Computed values

SevenNet-0 (machine-learned potential) gives monoclinic CaSnGeO<sub>5</sub> (space group C2/c, No. 15) a highest phonon frequency at q = 0 for the cell used in the calculation of 773.0 1/cm. CHGNet 0.3.0 (machine-learned potential) predicts that RbFe2As2 (space group I4/mmm) has a V/N of 22 A^3/atom. GGA-PBEsol predicts that monoclinic Fe<sub>5</sub>Co<sub>2</sub>MnPtNi (space group Pm, No. 6) (remark: doubtful) has a D(E) averaged from about 0.4 eV below to about 0.4 eV above E<sub>F</sub> of 1.073 states/eV per atom and a spin polarization near E<sub>F</sub> of -23.82 %. GGA-PBE gives the (100) surface of HgIn2 (space group I4/mmm) (3.4 Å film) a work function Φ of 3.5 eV. GGA-PBEsol predicts that orthorhombic BPC<sub>2</sub> (space group P222<sub>1</sub>, No. 17) has a formation energy from the elements of 0.2 eV atom⁻¹. HSE06@PBE predicts that monoclinic ordered HfGe<sub>0.5</sub>Si<sub>1.5</sub>N<sub>4</sub> (space group Pm, No. 6) has a theoretical E<sub>g</sub> of 3.5 eV. In the lab, NaCl (Fm-3m) shows an electron affinity of 0.5 eV. DFT-LDA predicts that the (001) surface of rock-salt NaCl (space group Fm-3m) (11.2 Å film) has an E<sub>vac</sub> − E<sub>CBM</sub> of 1.4 eV. r²SCAN gives a neutral aluminum monovacancy (V<sub>Al</sub>) (site 6 of 6) in trigonal Al<sub>3</sub>N<sub>2</sub>P (space group P3m1, No. 156) (36-atom host supercell, chemical potentials taken from the elemental phases) a ΔE<sub>f</sub> of 0.8 eV. DFT-LDA predicts that a (100)-oriented surface of tetragonal Hf<sub>2</sub>Si (space group I4/mcm, No. 140) (t<sub>film</sub> = 9.7 Å) has an average nearest-neighbour interatomic distance of 2.662 Å, a height difference between the highest and lowest nuclei in the film of 8.146 Å and a minimum distance between any two atoms of 2.555 Å. GGA-PBEsol predicts that ytterbium on the titanium site (Yb<sub>Ti</sub>) in hexagonal TiO<sub>2</sub> (space group P6<sub>2</sub>22, No. 180) (substituted fraction x = 1/9) has a net spin magnetisation per cell of 2 Bohr magnetons and a max. atomic spin moment m<sub>s</sub> of 0.943 Bohr magnetons. r²SCAN predicts that boron on the carbon site (B<sub>C</sub>) in rhombohedral TiNbC<sub>2</sub> (space group R-3m, No. 166) (25% B doping) has a D(E) averaged from about 0.4 eV below to about 0.4 eV above E<sub>F</sub> of 0.278 states/eV per atom. LAK predicts that a layered CoLiO2(11-20) slab (space group R-3m, no. 166) (thickness t = 8.4 Å) has an E<sub>vac</sub> − E<sub>CBM</sub> of 4.4 eV. PET-MAD-S 1.6+D3(BJ) (machine-learned potential) gives tetragonal CsRb<sub>4</sub>Ca<sub>2</sub>As<sub>3</sub> (space group I4/mmm, No. 139) a θ<sub>D</sub> from the mean sound velocity of 199.8 K. GGA-PBE predicts that Sb substituting for Se in NaCuSe (space group Cmme) (under +0.8% of biaxial strain in the (110) plane, 25% Sb) has a lattice parameter along the a axis of 5.946 Å, a lattice constant b of 5.853 Å, a c-axis lattice parameter of 6.953 Å, an average bond length at the dopant site (4 nearest neighbors) of 2.605 Å and a change in average atomic volume of 3.224 %. r2SCAN+rVV10 predicts that a sheet of TiSn2Se6 (space group C2/m) (2 layers) has a work function Φ of 5.9 eV. LDA+U gives a (001)-oriented surface of tetragonal VF<sub>2</sub> (space group P4<sub>2</sub>/mnm, No. 136) (t<sub>film</sub> = 4.9 Å) a max. atomic spin moment m<sub>s</sub> of 2.650 Bohr magnetons. r2SCAN+rVV10 gives NaLiTa2O6 (space group R3) (remark: doubtful: it includes the strain energy of another functional's geometry) a formation energy from the elements of -2.9 eV atom⁻¹. As measured, bulk MgSiP2 (I-42d) has a band gap of 2.2 eV. GGA-PBEsol predicts that a (010)-oriented surface of orthorhombic MgSiP<sub>2</sub> (space group Pna2<sub>1</sub>, No. 33) (t<sub>film</sub> = 12.1 Å) has a theoretical E<sub>g</sub> of 1.6 eV. PBE+D3(BJ) predicts that monoclinic MoSeTe (space group Pm, No. 6) has a V/N of 22 A^3/atom. GGA-PBE predicts that monoclinic IrCoGeSi (space group P2<sub>1</sub>, No. 4) (remark: without LO-TO splitting) has a highest phonon wavenumber at q = 0 (without LO–TO splitting) of 379 1/cm. DFT-LDA predicts that a (100)-oriented surface of orthorhombic Co<sub>2</sub>C (space group Pnnm, No. 58) (t<sub>film</sub> = 8.6 Å) has a D(E) averaged from about 0.2 eV below to about 0.2 eV above E<sub>F</sub> of 1.045 states/eV per atom, a spin polarization near E<sub>F</sub> of -41.75 % and a max. atomic spin moment m<sub>s</sub> of 0.739 Bohr magnetons. As measured, In (I4/mmm) has a mean surface energy of 0.674 J/m² (high temperature, near melting point). DFT-LDA gives the (110) surface of In (space group Im-3m) (10.7 Å film) a γ<sub>surf</sub> of 0.5 J m-2. PET-OMat-S (machine-learned potential) gives a (100)-oriented surface of tetragonal ThPd<sub>2</sub>Si<sub>2</sub> (space group I4/mmm, No. 139) (t<sub>film</sub> = 4.2 Å) a γ<sub>surf</sub> of 1.5 J m-2. BLYP gives rhombohedral ordered PbS<sub>0.5</sub>Se<sub>0.25</sub>Te<sub>0.25</sub> (space group R3m, No. 160) (remark: doubtful: it includes the strain energy of another functional's geometry) a formation energy from the elements of -0.6 eV atom⁻¹.